Simulation summary

* YAl$_4$N$_5$ (Immm): AM05 computed band gap 1.49 eV
* GeSiN$_2$O (Cc), uniaxially strained by +2% along [010], zero transverse strain: GLLB-SC hole mass (harmonic mean over directions) 4.474 m_e
* SiGe (P3m1), -1% uniaxial strain along [0001]: Tersoff (force field) energy relative to the unstrained cell 1.087 meV/atom, uniaxial stress, positive in tension -1.633 GPa
* Mg$_4$MnO$_5$ (I4/mmm), (001) plane strained biaxially by +1%: GGA-PBEsol density of states within about 0.2 eV of the Fermi level 0.048 states/eV per atom, spin polarisation near the Fermi level 26.02 %, largest spin moment on one atom 4.267 μB, energy relative to the unstrained cell 1.488 meV/atom, mean in-plane stress, positive in tension 2.687 GPa
* SnGeF$_8$, two-dimensional (2D) nanosheet: r²SCAN electron affinity 6.50 eV
* RuFe$_2$Pd (P4/mmm): GGA-PBEsol (remark: doubtful) lattice constant a 3.012 Å, lattice constant c 5.718 Å, density 10.22 g/cm³, mean distance to the nearest neighbour 2.552 Å, shortest distance from Pd to its first shell of neighbours 2.592 Å, longest distance from Pd to its first shell of neighbours 3.012 Å
* Ge$_3$N$_4$ (I$\bar{4}$3d): PBE0@PBE computed smallest direct gap 4.081 eV
* Cd2MgZnTe4 (Aem2): PET-OMat-S (machine-learned potential) shear modulus (Hill average) 14.54 GPa, Young's modulus (Hill average) 38.42 GPa, highest zone-centre vibration of the computed cell 246.5 cm⁻¹, energy relative to the I-4 order 2.631 meV/atom, Poisson's ratio (Hill average) 0.322, longitudinal speed of sound in a polycrystal 3.316 km/s
* ScVCl$_8$ (P2): PBE+D3(BJ) mean electron mass 2.72 m_e
* NbAs (P-6m2): GGA-PBEsol volume 17.3 Å³/atom; vs measured: NbAs (I41md): volume 17.39 Å³/atom (diffraction)
* ScBN$_2$ (P3m1), at 4 GPa: GGA-PBEsol (remark: without LO-TO splitting) top optical phonon 1071 cm-1
* Zr$_3$NbC$_4$ (R$\bar{3}$m), (0001) biaxial strain, ε$_∥$ = +2%, ε$_⊥$ = 0: r²SCAN density of states within about 0.2 eV of the Fermi level 0.256 states/eV per atom, energy relative to the unstrained cell 18.04 meV/atom, mean in-plane stress, positive in tension 11.20 GPa
* HfZr2TiN4 (Cmme): optB88-vdW density of states within about 0.4 eV of the Fermi level 0.360 states/eV per atom
* SnGa4Se7 (Pc), -0.5% uniaxial strain along [001]: r²SCAN longest distance from Sn to its first shell of neighbours 3.089 Å, mean transverse strain 0.106 %
* SrAlSnH (P3m1): GGA-PBEsol energy of formation -0.49 eV/atom
* Si$_4$GeSn$_3$ (Cm), (001) plane strained biaxially by -4.5%: r²SCAN lattice constant a 13.31 Å, lattice constant b 3.952 Å, lattice constant c 7.428 Å, density 4.645 g/cm³, mean distance to the nearest neighbour 2.443 Å, shortest distance from Sn to its first shell of neighbours 2.518 Å